* HfN3TaTi (P-3m1, no. 164), P-3m1 site ordering, fraction of unlike pairs = 33%: DFT-LDA atomic volume 10.2 Å3/atom
* AlSb (F-43m): GGA-PBEsol atomic volume 30.2 Å3/atom; vs experiment: volume = 28.86 Å³/atom (diffraction)
* CSi3 (P3m1), -0.5% biaxial strain in the (0001) plane: GGA-PBEsol atomic volume 14.5 Å3/atom
* CoFe (P-6m2, no. 187), under uniaxial strain of -1% in the [0001] direction: GGA-PBEsol (remark: doubtful) atomic volume 9.8 Å3/atom; vs experiment: unstrained CoFe (Pm-3m): volume = 11.66 Å³/atom (diffraction)